rhombohedral BiGa3S2Te4 [R3m] | LDA | atomic volume: 24.6 Å^3/atom
Heusler TiPd2Sn [Fm-3m] | BEEF-vdW | atomic volume: 17.2 Å^3/atom
monoclinic Cs2PbZn2S4 [C2/m] | GGA-PBEsol | atomic volume: 26.7 Å^3/atom
tetragonal ordered Sn0.125Ge0.125Si0.75 [P-42m], +2.4% (001) biaxial strain | PET-OMAD-S (machine-learned potential) | atomic volume: 22.4 Å^3/atom
VMo3N4 [P-3m1] | MACE-MPA-0 (machine-learned potential) | atomic volume: 9.7 Å^3/atom
tetragonal Nb2WMo2 [I4/mmm] | LAK | atomic volume: 17.3 Å^3/atom
orthorhombic Ag2SnSSe2 [Cmc21] | GGA-PBEsol | atomic volume: 25.7 Å^3/atom
tetragonal ordered K0.5Na0.5MgAs [P4mm] | LDA | atomic volume: 23.6 Å^3/atom
trigonal Zr3Hf2AlC2 [P3m1] | SCAN | atomic volume: 17.5 Å^3/atom
orthorhombic Y2O3 [Pbcn] | SevenNet-0 (machine-learned potential) | atomic volume: 14.5 Å^3/atom; vs measured: Y2O3 (Ia-3): volume 14.87 Å³/atom (diffraction)
hexagonal PdIn [P63/mmc] | TM | atomic volume: 19.9 Å^3/atom
InGa2N3 [P3m1], +2.4% biaxial strain in the (0001) plane | GFN1-xTB (tight binding) | atomic volume: 14.7 Å^3/atom
tetragonal In2SnPb [I-4m2] | SOGGA | atomic volume: 26.6 Å^3/atom
triclinic CuPS4 [P-1] | LDA | atomic volume: 21.3 Å^3/atom
Ca2Zn2S3Se [Pm] | GGA-PBEsol | atomic volume: 23.9 Å^3/atom
YRu2GeSi [Fmm2] | HISS+SOC | atomic volume: 16.8 Å^3/atom
tetragonal ZrPd [P4/nmm] | r²SCAN | atomic volume: 18.7 Å^3/atom
cubic Cu3AsS4 [P-43m], +2.4% (001) biaxial strain | PBEsol+D3 | atomic volume: 17.8 Å^3/atom; vs measured: unstrained Cu3AsS4 (Pmn21): volume 18.27 Å³/atom (diffraction)
4H-SnS2 [P63mc] | LDA | atomic volume: 21.9 Å^3/atom
GeSi3 [P-4m2] | LDA | atomic volume: 20.4 Å^3/atom
SrMgAl4 [P6/mmm], +2% uniaxial strain along [11-20] | SCAN | atomic volume: 22.3 Å^3/atom
MoTiSiGe3 [C2] | GGA-PBEsol | atomic volume: 14.8 Å^3/atom
CuO [P42/mmc], +1.5% biaxial strain in the (100) plane | PET-MAD-S 1.6 (machine-learned potential) | atomic volume: 10.9 Å^3/atom; vs measured: unstrained CuO (C2/c): volume 10.11 Å³/atom (diffraction)
monoclinic Lu2BiSbO8 [C2] | BEEF-vdW | atomic volume: 12.9 Å^3/atom